DFT results

According to PBE, a Lu atom occupying a Zr lattice site (LuZr) (site 2 of 2) in ordered Hf0.25Zr0.75O2 (Amm2) (1 of 6 replaced) has a net spin magnetic moment per cell of 0.941 μ_B and a maximum spin magnetic moment on a single atom of 0.069 μ_B.
According to PBE, the (001) surface of Sr2CuO4 (I4/mmm) (12.1 Å film) (remark: doubtful) has a density of states within about 0.2 eV of the Fermi energy of 0.335 states/eV per atom.
In the lab, bulk Ge2SSe (alloy, Pnma) shows a smallest direct gap of 1.38 eV (polarised absorption and photoreflectance). According to HSE06@PBE, a sheet of Ge2SSe (Pmc21) (2 layers) has a computed E_g^dir of 1.845 eV.
According to r2SCAN+D3(BJ), the (010) surface plane of BaSe2 (C2/c) (d_slab = 9.6 Å) has a surface energy per unit area of 0.69 J m-2.